Computed values

Pb4SSe2Te (No. 160), at 1.5 GPa
functional: HSE
remark: without LO-TO splitting
top zone-centre optical mode: 206 cm⁻¹

BaMgOS (P63mc)
functional: r²SCAN
remark: without LO-TO splitting
top zone-centre optical mode: 648 cm⁻¹

intermetallic Hf4Fe (No. 87), at 6 GPa
functional: r²SCAN
remark: without LO-TO splitting
top zone-centre optical mode: 196 cm⁻¹

Hf2WIn (P4/mmm)
functional: GGA-PBEsol
remark: without LO-TO splitting
top zone-centre optical mode: 171 cm⁻¹

intermetallic Ca3ZnAl3Sn2 (No. 189)
functional: GGA-PBEsol
remark: without LO-TO splitting
top zone-centre optical mode: 270 cm⁻¹

B8 BaO, +2% biaxial strain parallel to (10-10), zero out-of-plane strain
functional: AM05
remark: without LO-TO splitting
top zone-centre optical mode: 405 cm⁻¹
expt.: unstrained BaO (Fm-3m): highest zone-centre phonon 146 cm⁻¹ (infrared TO mode)

In5Sb3As2 (No. 5)
functional: r²SCAN
remark: without LO-TO splitting
top zone-centre optical mode: 209 cm⁻¹

zinc yttrium nitride (ZnY3N) (No. 221)
functional: HSEsol
remark: without LO-TO splitting
top zone-centre optical mode: 385 cm⁻¹

intermetallic NiZnGa (No. 38)
functional: PET-OMat-S (machine-learned potential)
remark: without LO-TO splitting
top zone-centre optical mode: 281 cm⁻¹

TaSbO5 (No. 129)
functional: GGA-PBEsol
remark: without LO-TO splitting
top zone-centre optical mode: 908 cm⁻¹

GeSi2 (No. 12)
functional: PET-OMAD-S (machine-learned potential)
remark: without LO-TO splitting
top zone-centre optical mode: 495 cm⁻¹

Al2Ga3AsSb4 (No. 44)
functional: HSE
remark: without LO-TO splitting
top zone-centre optical mode: 350 cm⁻¹

rubidium gold iodide (Rb3AuI4) (No. 65)
functional: r²SCAN
remark: without LO-TO splitting
top zone-centre optical mode: 176 cm⁻¹

palladium germanide (Pd3Ge2) (No. 164)
functional: HSE
remark: without LO-TO splitting
top zone-centre optical mode: 198 cm⁻¹

AlGa2PBi2 (No. 119)
functional: DFT-LDA
remark: without LO-TO splitting
top zone-centre optical mode: 333 cm⁻¹

RuCuAl (P4/nmm)
functional: GGA-PBEsol
remark: without LO-TO splitting
top zone-centre optical mode: 331 cm⁻¹

HfTiSe2Te2 (Pm), +1.5% biaxial strain in the (100) plane, other dimensions held
functional: r2SCAN+D3(BJ)
remark: without LO-TO splitting
top zone-centre optical mode: 262 cm⁻¹

α-Mg3Sb2, +1.5% strain applied along the [0001] axis
functional: GGA-PBEsol
remark: without LO-TO splitting
top zone-centre optical mode: 243 cm⁻¹

lithium scandium bromide (LiScBr4) (No. 10)
functional: DFT-LDA
remark: without LO-TO splitting
top zone-centre optical mode: 334 cm⁻¹

Hg4SSeTe2 (No. 156)
functional: SevenNet-l3i5 (machine-learned potential)
remark: without LO-TO splitting
top zone-centre optical mode: 231 cm⁻¹

rutile GeO2 (No. 136), +4.5% shear deformation between [001] and [110]
functional: vdW-DF-C09
remark: without LO-TO splitting
top zone-centre optical mode: 812 cm⁻¹
expt.: unstrained GeO2 (rutile, P42/mnm): highest zone-centre phonon 870 cm⁻¹ (B2g Raman)

yttrium scandium indium nitride (Y3Sc2InN6) (No. 12)
functional: GGA-PBEsol
remark: without LO-TO splitting
top zone-centre optical mode: 588 cm⁻¹

D022 Pd3Ta (No. 139), (001) in-plane biaxial strain of -1.5%
functional: CHGNet 0.3.0 (machine-learned potential)
remark: without LO-TO splitting
top zone-centre optical mode: 145 cm⁻¹

Sn4SSe7 (P3m1), on the lattice of Pt4SSe7
functional: rVV10
remark: without LO-TO splitting
top zone-centre optical mode: 292 cm⁻¹

intermetallic SrPd (No. 166), constrained to the SrCu lattice
functional: r²SCAN
remark: without LO-TO splitting
top zone-centre optical mode: 261 cm⁻¹

scandium aluminum nitride (Sc2AlN3) (No. 139), at 3 GPa
functional: PET-MAD-S 1.6+D3(BJ) (machine-learned potential)
remark: without LO-TO splitting
top zone-centre optical mode: 753 cm⁻¹

B2Ga2Al3P7 (No. 160), constrained to the B2Ga2Al3As7 lattice
functional: GGA-PBEsol
remark: without LO-TO splitting
top zone-centre optical mode: 646 cm⁻¹

Al4InAs4Sb (No. 44)
functional: GGA-PBEsol
remark: without LO-TO splitting
top zone-centre optical mode: 363 cm⁻¹

MgCa2AsSb (No. 36), at 4 GPa
functional: r²SCAN
remark: without LO-TO splitting
top zone-centre optical mode: 310 cm⁻¹

calcium nickel platinum nitride (Ca2NiPtN) (No. 123)
functional: HSE
remark: without LO-TO splitting
top zone-centre optical mode: 867 cm⁻¹

PtP2O2 (R-3m), at 3 GPa
functional: rVV10
remark: without LO-TO splitting
top zone-centre optical mode: 566 cm⁻¹

GaClBr2 (No. 1)
functional: rVV10
remark: without LO-TO splitting
top zone-centre optical mode: 257 cm⁻¹